DFT results

LDA run on YPd2Sn2 in I4/mmm finished: cell volume per atom = 21 Å³/atom
SG4 run on TaCu6Al5 in Cmmm finished: mean density of states in a window of roughly ±0.4 eV centred on EF = 0.393 states/eV per atom
r2SCAN run on La2Co2Ga in R-3m, on the lattice of La2Co2Si finished: mean nearest-neighbor separation = 2.555 Å, mean distance d_avg of the 6 nearest atoms from the Ga site = 2.360 Å
r2SCAN+rVV10 run on NbWNi2Rh2 in Imm2 finished: mean density of states in a window of roughly ±0.2 eV centred on EF = 1.147 states/eV per atom
PBEsol run on hexagonal Gd2O3 in P-3m1 finished: cell volume per atom = 14 Å³/atom [lab value: Gd2O3 (Ia-3): volume = 15.80 Å³/atom (293 K, diffraction)]
PBEsol run on Ta3Ni4 in I4/mmm, uniaxial strain ε = +1% along [100] finished: cell volume per atom = 14 Å³/atom
r2SCAN run on PbZn2O3 in Immm, at 10 GPa finished: harmonic mean of the directional hole effective masses = 0.791 m₀
LDA run on MnZn6Ga6 in C2/m finished: magnetic moment = 0.2 Bohr magnetons per atom
PBEsol run on Rh4GaGe3 in R3, in the Fe4GaGe3 lattice finished: theoretical band gap = 0.0 eV
MACE-MPA-0 (machine-learned potential) run on Au2InSn in R3m finished: formation enthalpy = -0.1 eV/atom
r2SCAN run on Fe3NiS6 in R-3 (remark: doubtful) finished: mean density of states in a window of roughly ±0.2 eV centred on EF = 0.416 states/eV per atom, spin polarisation in the vicinity of the Fermi level = -87.12 %, largest on-site spin moment = 3.536 μB
HSE06 run on Au4Ga3P3 in P3m1 finished: cell volume per atom = 19 Å³/atom
HSE03 run on WPd3Cu2 in P4/mmm, +2% biaxial strain in the (001) plane, other dimensions held finished: theoretical band gap = 0.0 eV
HSE06 run on Cu3AgSn2S4Se2 in P1 finished: theoretical smallest valence-to-conduction band gap at the same k-point = 0.658 eV
PET-OMAD-S (machine-learned potential) run on Hg2CaGe in Fm-3m finished: cell volume per atom = 22 Å³/atom
r2SCAN run on CuAg in Pmma (remark: doubtful) finished: ⟨vF⟩ = 10.09 10⁵ m/s
LDA run on Cr3Ge in Fm-3m, under biaxial strain of +1% in the (111) plane, other dimensions fixed finished: mean density of states in a window of roughly ±0.2 eV centred on EF = 1.060 states/eV per atom, ⟨vF⟩ = 2.752 10⁵ m/s, largest on-site spin moment = 0.000 μB, spin polarisation in the vicinity of the Fermi level = -76.33 %
PBEsol run on Sc4Pt3Zn in P4/mmm, under biaxial strain of -1.6% in the (001) plane finished: mean density of states in a window of roughly ±0.2 eV centred on EF = 0.658 states/eV per atom, average in-plane stress (σxx + σyy)/2 (tensile > 0) = -3.035 GPa
LDA run on Ti3Ni2Cu in P-3m1 (remark: doubtful: it includes the strain energy of another functional's geometry) finished: formation enthalpy = -0.3 eV/atom
r2SCAN+rVV10 run on r-BN in R3m, under an applied pressure of 6 GPa finished: relative change in volume ΔV/V0 = -9.818 %
vdW-DF run on VMoWReSe8 in Pmm2 finished: cell volume per atom = 23 Å³/atom
HSE06 run on Cu3IrGa8 in Pm-3m finished: speed of sound (longitudinal, polycrystalline) = 4.197 km/s, polycrystalline shear wave velocity = 2.144 km/s, elastic Debye temperature θD = 280.7 K
PBEsol run on MoFe3B4 in Pm finished: cell volume per atom = 8 Å³/atom
HSE06 run on Mg4Bi2O in I4/mmm finished: theoretical band gap = 0.3 eV